DFT results

Calculations on V₄Au₂CN (P-3m1, no. 164) with DFT (r2SCAN) yield a volume per atom of 12 A^3/atom.
With hybrid DFT (HSE06), we obtain for a (010)-oriented surface of barium stannate (BaSnO₃) (C2/c, no. 15) (10.4-Å-thick slab) an IP of 5.1 eV. Experiment gives BaSnO3 (Pm-3m) an ionisation energy of 7.01 eV.
With vdW-DF-cx, we obtain for Li₃SbNi₂O₆ (C2/m, no. 12) a largest local spin magnetic moment μ_spin of 1.516 μB. In experiments on it, the ordered moment is 1.62 μB (for Ni, low-temperature neutron powder diffraction).
With BEEF-vdW, we obtain for a (10-10)-oriented Ir₇Rh₂ surface (P-31m, no. 162) (8.1-Å-thick slab) (remark: doubtful) a DOS near EF (about ±0.2 eV) of 1.294 states/eV per atom.
With DFT (PBEsol), we obtain for PtPdSi (Amm2, no. 38) a DOS near EF (about ±0.2 eV) of 0.208 states/eV per atom.
With DFT (r2SCAN), we obtain for Ge replacing Sb (Ge(Sb)) in Sr₂Rh₅Sb₄ (Fmmm, no. 69) (site fraction 1/12) a unit-cell parameter a of 5.995 Å, a unit cell dimension b of 10.76 Å, a cell length c of 14.96 Å, an average distance from the dopant site to its 5 nearest neighbors of 2.458 Å and a relative variation of the volume per atom of -0.888 %.
Calculations on a (11-20)-oriented Pd₃Ni₄ surface (R3m, no. 160) (5.2-Å-thick slab) with DFT (r2SCAN) yield a surface formation energy of 1.9 J m⁻².
With DFT (LDA), we obtain for Cd replacing In (Cd(In)) in InAsS (P2₁/m, no. 11) (site fraction 1/8) (remark: doubtful) a substitution energy E_sub of 0.4 eV.